Crystal  Space group  Case  Theory  Remark  Result  measured
triclinic C10H7I2NO3S  P-1  -  HSE06+D3  -  theoretical smallest valence-to-conduction band gap at the same k-point 3.533 eV  -
Cd4S3Se  Pm  -  HSE06  -  energy relative to the Pmn21 ordering 2.047 meV atom⁻¹  -
monoclinic VNbZr2O8F2  Cm  -  HSE06  -  theoretical bandgap energy 4.63 eV  -
tetragonal Al3Mg4AgBa2  P-4m2  -  r²SCAN  -  cell volume per atom 27.6 Å^3/atom  -
orthorhombic copper zinc germanium selenide  Fmm2  -  sX-LDA  -  theoretical bandgap energy 0.88 eV  Cu2ZnGeSe4 (phase not stated): band gap = 1.63 eV (direct)
monoclinic Pb2Cd3Se3TeS  Cm  -  BEEF-vdW  -  directionally averaged hole effective mass (harmonic mean) 0.661 m_e  -
cubic V2U  Fd-3m  +4.5% [001] uniaxial strain  GGA-PBEsol  -  DOS within ~0.2 eV of EF 1.988 states/eV per atom; E_strained − E_unstrained 15.06 meV atom⁻¹; uniaxial stress (+ tensile, − compressive) 6.782 GPa  -
cubic potassium hexachlorotantalate(IV)  Fm-3m  (110) in-plane biaxial strain of -0.5%  SevenNet-l3i5 (machine-learned potential)  -  cell volume per atom 29.4 Å^3/atom  unstrained K2TaCl6 (Fm-3m): volume = 27.72 Å³/atom (293 K, diffraction)
C12H30I4N2  C2/m  -  GGA-PBEsol  doubtful  directionally averaged hole effective mass (harmonic mean) 7.261 m_e  -
Hf2Nb3AlN6  Amm2  -  r²SCAN  -  crystal density 9.637 g/cm³; mean nearest-neighbour distance 2.180 Å; a 5.427 Å; cell length b 3.000 Å; c lattice constant 15.81 Å; average Al-site bond length (6 nearest neighbors) 2.145 Å  -
L12 TaCo3  Pm-3m  +0.75% shear strain between [001] and [110]  WC+SOC  -  DOS within ~0.2 eV of EF 0.976 states/eV per atom; mean Fermi velocity ⟨vF⟩ 2.521 10⁵ m/s  -
monoclinic Ca2GeS4  P21/m  -2.4% [001] uniaxial strain  HSE06  -  a 6.596 Å; cell length b 6.717 Å; c lattice constant 7.553 Å; crystal density 2.914 g/cm³; mean nearest-neighbour distance 2.373 Å; shortest bond length from Ca to its first coordination sphere 2.825 Å  unstrained Ca2GeS4 (orthorhombic, Pnma): density = 2.66 g/cm³ (calculated from X-ray cell)
orthorhombic NiCu  Pmma  fixed CuPt cell  r²SCAN  -  net magnetization 0.30 μ_B/atom  -
cubic AlNiCoNb  F-43m  (001) in-plane biaxial strain of -1.5%  GGA-PBEsol  -  net magnetization 0.19 μ_B/atom  -
TaIr3  I4/mmm  -  HSEsol  -  theoretical bandgap energy 0.00 eV  -
tetragonal RuNiSmGe2  I-4m2  -  GGA-PBEsol  -  theoretical bandgap energy 0.00 eV  -
trigonal Sn3Re2Te10  P-3m1  -  BEEF-vdW  -  DOS within ~0.4 eV of EF 0.847 states/eV per atom  -
rhombohedral Sr2AsCl  R-3m  -  BEEF-vdW  -  directionally averaged hole effective mass (harmonic mean) 0.690 m_e; Voigt–Reuss–Hill shear modulus 16.69 GPa; isotropic Young's modulus in the Voigt–Reuss–Hill (VRH) scheme 41.57 GPa; stiffness matrix element C11 58.53 GPa; stiffness matrix element C12 17.77 GPa  -
In2Al3As3P2  Imm2  -  GGA-PBEsol  -  theoretical bandgap energy 1.08 eV  -
trigonal Al2In4P5As  P3m1  (0001) in-plane biaxial strain of +0.8%  GFN1-xTB (tight binding)  -  cell volume per atom 24.9 Å^3/atom  -
MgCd3SSe3  P3m1  -4.5% biaxial strain in the (0001) plane, other dimensions held  SevenNet-0 (machine-learned potential)  -  E_strained − E_unstrained 40.20 meV atom⁻¹; half-trace of the in-plane stress tensor (compression negative) -5.474 GPa  -
tetragonal In12AuPtSr2  I4/mmm  -  PET-OMAD-S (machine-learned potential)  -  bulk modulus K 50 GPa  -
tetragonal niobium dioxide  I41/amd  (001) in-plane biaxial strain of -3%  r²SCAN  -  cell volume per atom 11.2 Å^3/atom  unstrained NbO2 (I41/a): volume = 11.69 Å³/atom (diffraction)
orthorhombic Ni2Pd6Fe  Fmmm  -  BEEF-vdW  -  net magnetization 0.73 μ_B/atom  -
tetragonal CuNi2Ru3  P4mm  (001) in-plane biaxial strain of -0.75%  r²SCAN  -  DOS within ~0.2 eV of EF 1.173 states/eV per atom; E_strained − E_unstrained 1.260 meV atom⁻¹; half-trace of the in-plane stress tensor (compression negative) -2.123 GPa  -
double perovskite TaScBa2O6  -  -  GGA-PBEsol  -  formation enthalpy -3.33 eV/atom  -
orthorhombic AlInPAs  Pmm2  under 6 GPa pressure  GLLB-SC  -  directionally averaged hole effective mass (harmonic mean) 0.267 m_e  -
monoclinic Bi4SrBaO12  C2/m  (001) in-plane biaxial strain of -1.6%  PET-OMat-S (machine-learned potential)  -  cell volume per atom 17.3 Å^3/atom  -
orthorhombic NiCr5Nb6  Immm  -3.6% [001] uniaxial strain  HSE06  -  theoretical bandgap energy 0.00 eV  -
tetragonal PtCo3N  P-4m2  -  LDA  not the ground state; doubtful: it includes the strain energy of another functional's geometry  formation enthalpy -0.11 eV/atom  -
Zr2Ru3NiSi2Ge  Amm2  -  GGA-PBEsol  -  cell volume per atom 14.9 Å^3/atom  -
tetragonal Al6Ni2Co3Rh  I4/mmm  -  r²SCAN  doubtful  Voigt–Reuss–Hill shear modulus 110.1 GPa; isotropic Young's modulus in the Voigt–Reuss–Hill (VRH) scheme 273.8 GPa; stiffness matrix element C11 340.0 GPa; stiffness matrix element C12 57.42 GPa; stiffness matrix element C13 127.8 GPa; stiffness matrix element C33 291.9 GPa  -